Simulation summary

| crystal | symmetry | lab value | theory | remark | energy of formation [eV per atom] |
|---|---|---|---|---|---|
| tetragonal Mn$_4$Al$_3$ | I4/mmm, No. 139 | - | PBEsol | - | -0.24 |
| HfTa2Rh3Zn6 | Cmm2 | - | PET-OMat-S (machine-learned potential) | - | -0.29 |
| orthorhombic MoO$_3$ | Cmcm, No. 63 | MoO3 (orthorhombic MoO3 type, Pnma): formation enthalpy -180.3 kcal/mol (298 K) | LDA | - | -2.07 |
| HgCd6Se5Te2 | R3m | - | WC | doubtful: it includes the strain energy of another functional's geometry | -0.44 |
| rhombohedral B$_2$Al$_3$NP$_4$ | R3m, No. 160 | - | PET-MAD-S 1.6 (machine-learned potential) | - | -0.48 |
| cubic ZnIn$_2$ | Fm$\bar{3}$m, No. 225 | - | HSE06 | - | 0.02 |
| orthorhombic HfTa$_2$C | Cmmm, No. 65 | - | RPA@r2SCAN | - | -0.47 |
| Mg4CuGa | I422 | - | rSCAN | doubtful: it includes the strain energy of another functional's geometry | -0.12 |
| hexagonal Zr$_6$IrSe$_2$ | P$\bar{6}$2m, No. 189 | - | SevenNet-l3i5 (machine-learned potential) | - | -0.81 |
| B2 FeRh | Pm$\bar{3}$m, No. 221 | - | HSE06 | doubtful: it includes the strain energy of another functional's geometry | -0.53 |
| tetragonal SnSiP$_2$ | I$\bar{4}$2d, No. 122 | - | PET-MAD-S 1.6 (machine-learned potential) | - | 0.06 |
| IrSi | P21/c | IrSi (Pnma): formation enthalpy -128.8 kJ/mol, or -0.6675 eV/atom (powder, high-temperature direct synthesis calorimetry) | optB88-vdW | doubtful: it includes the strain energy of another functional's geometry | -0.45 |
| rhombohedral MgHg$_5$Se$_6$ | R32, No. 155 | - | LDA | - | -0.26 |
| monoclinic ZrPd$_2$NiSi$_4$ | Pm, No. 6 | - | PBEsol | - | -0.58 |
| orthorhombic Nb$_2$CoRu$_3$ | Cmmm, No. 65 | - | RPA@PBEsol | doubtful: it includes the strain energy of another functional's geometry | -0.18 |
| tetragonal Hf$_2$NbGe$_2$ | P4/mbm, No. 127 | - | LDA | doubtful: it includes the strain energy of another functional's geometry | -0.74 |
| rhombohedral Ag$_3$TaSSe$_3$ | R3m, No. 160 | - | PBEsol | - | -0.41 |
| Cs3Ag3As2 | R-3m | - | LDA | doubtful: it includes the strain energy of another functional's geometry | -0.33 |
| tetragonal Mg$_2$Sc$_2$Hf | I4/mmm, No. 139 | - | PET-MAD-S 1.6 (machine-learned potential) | - | -0.01 |
| trigonal SnPt$_2$S$_3$Se$_3$ | P3m1, No. 156 | - | SevenNet-l3i5 (machine-learned potential) | doubtful: it includes the strain energy of another functional's geometry | -0.33 |
| rhombohedral Mg$_3$Ni$_2$In$_2$ | R$\bar{3}$m, No. 166 | - | MACE-MPA-0 (machine-learned potential) | - | -0.17 |
| trigonal Ga$_4$B$_2$As$_5$Sb | P3m1, No. 156 | - | BEEF-vdW | - | 0.03 |
| tetragonal WRu$_4$ | I4/m, No. 87 | - | HSE06 | doubtful: it includes the strain energy of another functional's geometry | 0.06 |
| tetragonal Ti$_2$V$_2$SiGe | I4mm, No. 107 | - | PBEsol | - | -0.67 |
| orthorhombic V$_4$CoNi$_3$Si$_4$ | Pmm2, No. 25 | - | PBEsol | - | -0.27 |
| Ta2Pt | I4/mmm | - | HSE06 | doubtful: it includes the strain energy of another functional's geometry | -0.52 |
| monoclinic Au$_6$In$_5$ | C2/m, No. 12 | - | HSE06 | doubtful: it includes the strain energy of another functional's geometry | -0.19 |
| tetragonal ScPt$_6$Cd | P4/mmm, No. 123 | - | PBEsol | - | -0.64 |
| rhombohedral SrTiH$_4$ | R$\bar{3}$m, No. 166 | - | r²SCAN | - | -0.38 |
| Hg3Zn5S5Se3 | P3m1 | - | PBEsol | - | -0.50 |
| Zr3CuAs | Cmcm | - | PET-MAD-S 1.6 (machine-learned potential) | - | -0.49 |
| orthorhombic Ca$_2$CdTe$_3$ | Immm, No. 71 | - | HSE06 | doubtful: it includes the strain energy of another functional's geometry | -1.31 |